* tetragonal ordered Sr0.5Ca0.5Cl2 (P4/nmm, No. 129), 2 + 2 superlattice: PET-MAD-S 1.6 (machine-learned potential) volume per atom 27 Å^3/atom
* orthorhombic Ta4Pd5Au (Cmmm, No. 65): PET-OMat-S (machine-learned potential) volume per atom 16 Å^3/atom
* HfIr2Ga (I4/mmm), -1.6% biaxial strain in the (001) plane: r2SCAN D(E) averaged from about 0.2 eV below to about 0.2 eV above EF 0.238 states/eV per atom, mean magnitude of the group velocity on the Fermi surface 8.944 10⁵ m/s, energy difference ΔE with respect to the unstrained lattice 8.730 meV atom⁻¹, half-trace of the in-plane stress tensor (compression negative) -5.521 GPa
* tetragonal TiNi2Al3 (P4/mmm, No. 123): r2SCAN+rVV10 theoretical E_gap 0.0 eV
* orthorhombic YScSi2 (Amm2, No. 38): PBEsol theoretical E_gap 0.0 eV
* tetragonal IrRhPt10 (I4/mmm, No. 139), at 1.5 GPa: SG4 D(E) averaged from about 0.4 eV below to about 0.4 eV above EF 1.450 states/eV per atom
* orthorhombic Zn4Al (Cmmm, No. 65): r2SCAN enthalpy of formation 0.1 eV per atom
* hexagonal Ti4AlSiC2 (P-6m2, No. 187): MACE-MPA-0 (machine-learned potential) lowest ω_opt(Γ) (< 0 if imaginary) 99.15 1/cm
* tetragonal MgLu3Y2 (P4/mmm, No. 123): r2SCAN lowest ω_opt(Γ) (< 0 if imaginary) 12.72 1/cm
* triclinic Ba4Bi3SbO10 (P1, No. 1): PBEsol polycrystalline longitudinal elastic wave velocity vl 3.322 km/s, polycrystalline transverse sound velocity 1.811 km/s, Debye temperature from elastic constants 229.0 K
* tetragonal SrIrSi (P4/nmm, No. 129): HSE06 theoretical E_gap 0.0 eV
* CoGa2Se4 (I-42m), +0.75% biaxial strain in the (001) plane: HSE06 theoretical E_gap 2.3 eV
* monoclinic CoPtCu10 (C2/m, No. 12), at 3 GPa: EAM (force field) lowest ω_opt(Γ) (< 0 if imaginary) 91.55 1/cm
* orthorhombic tantalum monoboride (TaB) (Cmcm, No. 63), +0.75% uniaxial strain along [001]: optB88-vdW volume per atom 11 Å^3/atom; vs expt.: unstrained TaB (Cmcm): volume 11.21 Å³/atom (diffraction)
* rhombohedral Na2SrSnCl6 (R3, No. 146): TASK harmonic mean of the directional hole effective masses 3.612 m_e
* Y2Cu2Sn (P2/m): r2SCAN+D3(BJ)-ATM volume per atom 21 Å^3/atom